Computed values

When Y$_{2}$BiSe$_{3}$I$_{3}$ (Pmmn) is calculated with r2SCAN+D4, the magnetic moment per atom is 0.00 μ_B/atom.

When Sr$_{3}$SnH$_{2}$ (Cmcm) is calculated with r2SCANh, the calculated bandgap energy is 0.80 eV.

We ran r2SCAN on PaCo$_{2}$Si$_{2}$ (I4/mmm) and found that its magnetic moment per atom is 0.23 μ_B/atom.

We ran r2SCAN+U on Pb$_{2}$Fe$_{2}$O$_{5}$ (P4mm) and found that its formation energy is -1.43 eV/atom.

When OsO2F (C2/c) is calculated with r2SCAN+rVV10, the volumetric mass density is 7.91 g cm⁻³, the cohesive energy E$_{c}$ is 5.07 eV/atom and the density of states at the Fermi level is 0.411 per eV per atom.

When Rb$_{3}$NaO (Pm$\bar{3}$m) is calculated with r2SCAN, the volumetric mass density is 2.46 g cm⁻³, the energy relative to competing phases is 207 meV per atom and the cohesive energy E$_{c}$ is 1.77 eV/atom.

We ran r2SCAN on Cs$_{2}$CrMoS$_{4}$ (C2) and found that its cell volume per atom is 31.2 Å^3/atom.

We ran r2SCAN on K2ThF6 (P-62m, No. 189) and found that its electronic dielectric permittivity ε$_{el}$ (r2SCAN meta-GGA) is 2.26.

We ran r2SCAN+rVV10 on Cs6Cd2O5 (C2/m) and found that its magnetic moment per atom is 0.00 μ_B/atom.

We ran evGW0 from r2SCAN on BaB2O4 (P21/c) and found that its evGW0 direct band gap is 8.86 eV.

We ran r2SCAN on NO2 (R3m) and found that its volumetric mass density is 1.93 g cm⁻³, its energy relative to competing phases is 109 meV per atom and its cohesive energy E$_{c}$ is 3.56 eV/atom. As measured, NO2 (solid, Im-3) has a density of 1.979 g/cm³ (78 K).

When CuMnS2 (Pna21) is calculated with PBE, the volumetric mass density is 4.00 g cm⁻³, the energy relative to competing phases is 76 meV per atom, the cohesive energy E$_{c}$ is 3.81 eV/atom and the density of states at the Fermi level is 0.42 per eV per atom.

When Ta$_{4}$Ni$_{11}$ (C2/m) is calculated with PBE, the formation energy is -0.36 eV/atom.

When GdPt$_{4}$Tl (F$\bar{4}$3m) is calculated with r2SCAN, the formation energy is -0.78 eV/atom.

We ran r2SCAN+rVV10 on CsKSe (P$\bar{6}$2m) and found that its cell volume per atom is 37.7 Å^3/atom.

When marcasite-type MnSb2 (Pnnm) is calculated with r2SCAN+rVV10, the transport spin polarization for the optimal current direction is 0.0 %, the maximum altermagnetic spin splitting is 0.00 eV, the avg. altermagnetic splitting ΔE$_{avg}$ is 0.000 eV and the altermagnetic (AM) stabilisation energy ΔE = min(E$_{non}$-AM) − min(E$_{AM}$) is -188.1 meV per magnetic atom.

We ran r2SCAN+rVV10 on Li7NdC2 (P4/mmm) and found that its cell volume per atom is 20.5 Å^3/atom.

We ran r2SCAN on TiGeSi4O12 (I-4) and found that its volumetric mass density is 1.93 g cm⁻³, its energy relative to competing phases is 67 meV per atom and its cohesive energy E$_{c}$ is 6.21 eV/atom.

When LiCuMoO$_{4}$ (I$\bar{4}$) is calculated with PBE, the volumetric mass density is 3.90 g cm⁻³, the energy relative to competing phases is 48 meV per atom and the cohesive energy E$_{c}$ is 5.12 eV/atom.

We ran HSE06+D3 on AgSbS2 (Fdd2) and found that its calculated smallest direct gap is 1.12 eV, its volumetric mass density is 5.87 g cm⁻³ and its energy relative to competing phases is 11 meV per atom. As measured, AgSbS2 (miargyrite, C2/c) has a density of 5.36 g/cm³. As measured, AgSbS2 (miargyrite, monoclinic, Cc) has a band gap of 1.72 eV (powder, diffuse reflectance spectroscopy).

We ran r2SCAN on MoBr3 (R-3) and found that its calculated smallest direct gap is 2.39 eV.

We ran PBE on MgTiBeB$_{6}$ (P6mm) and found that its formation energy is -0.31 eV/atom.

When V$_{4}$C$_{2}$N (P4$_{1}$22) (compare: mixture) is calculated with LDA against the same mixture, the LDA decomposition energy (compound minus competing-phase mixture) is 38 meV per atom.

When ordered Rb$_{0.5}$Li$_{2.5}$Sb (R$\bar{3}$m) is calculated with r2SCAN, the magnetic moment per atom is 0.00 μ_B/atom.

We ran r2SCAN+rVV10 on Ra$_{2}$MgMoO$_{6}$ (R$\bar{3}$m) and found that its formation energy is -2.83 eV/atom.

When KCu$_{2}$Au$_{3}$ (P6/mmm) is calculated with r2SCAN, the formation energy is -0.15 eV/atom.

When Na$_{2}$SiN$_{2}$ (P4$_{2}$/mcm) is calculated with HSE06, the calculated bandgap energy is 2.69 eV.

We ran PBE on SrSiO$_{3}$ (strontium metasilicate) (P2$_{1}$) and found that its calculated smallest direct gap is 4.90 eV.

We ran HSE06 on BeB2O4 (Pna21) and found that its cell volume per atom is 7.0 Å^3/atom.

When CsV$_{3}$O$_{8}$ (caesium trivanadate) (P$\bar{3}$m1) is calculated with r2SCAN, the cell volume per atom is 17.4 Å^3/atom.

When La$_{4}$Y$_{2}$OsCd$_{2}$ (Immm) is calculated with r2SCAN, the cell volume per atom is 30.7 Å^3/atom.

We ran PBE on TaFeAs (Pnma) and found that its cell volume per atom is 14.0 Å^3/atom.